optB86b-vdW gives auricupride (Cu$_{3}$Au) a bulk modulus B of 154 GPa. In experiments on it, the bulk modulus is 152 GPa. HSE06 predicts that La$_{4}$Al$_{2}$O in I4/mmm, No. 139 (on the lattice of La4In2O) has a bulk modulus B of 48 GPa. r²SCAN gives rock salt lead monotelluride a bulk modulus B of 42 GPa. As measured, PbTe (Fm-3m) has a bulk modulus of 39.8 GPa. PBEsol gives ZrTa$_{2}$Fe$_{3}$ in P4/mmm, No. 123 a bulk modulus B of 207 GPa. PBEsol predicts that CaAgGa3 in I-4m2 has a bulk modulus B of 67 GPa. SevenNet-0 (machine-learned potential) predicts that NbFeAs in P$\bar{6}$2m, No. 189 (remark: not the ground state) has a bulk modulus B of 206 GPa. PET-OMat-S+D3(BJ) (machine-learned potential) predicts that ScSbSeTe2 in R3m has a bulk modulus B of 45 GPa. BLYP predicts that Pt$_{7}$In in Fm$\bar{3}$m, No. 225 has a bulk modulus B of 186 GPa. MACE-MPA-0 (machine-learned potential) gives Cu$_{6}$TaVTe$_{8}$ in P$\bar{4}$m2, No. 115 a bulk modulus B of 29 GPa. MACE-MPA-0 (machine-learned potential) predicts that Fe4CuPd2Ni in P4/mmm has a bulk modulus B of 153 GPa. MACE-MPA-0 (machine-learned potential) predicts that In$_{2}$CoNi$_{9}$ in P4/mmm, No. 123 has a bulk modulus B of 168 GPa. PET-OMAD-S (machine-learned potential) predicts that In$_{7}$N$_{3}$P$_{3}$As in Imm2, No. 44 has a bulk modulus B of 85 GPa. PBEsol predicts that MgSc$_{2}$SiO$_{6}$ in R$\bar{3}$, No. 148 has a bulk modulus B of 153 GPa. PBEsol predicts that MnFe$_{8}$Co$_{3}$Pd$_{4}$ in P4mm, No. 99 has a bulk modulus B of 202 GPa. PET-OMat-S (machine-learned potential) gives Co3Sn2Sb in P4/mmm a bulk modulus B of 99 GPa. r²SCAN predicts that TiNi$_{6}$Si in P4/mmm, No. 123 has a bulk modulus B of 226 GPa.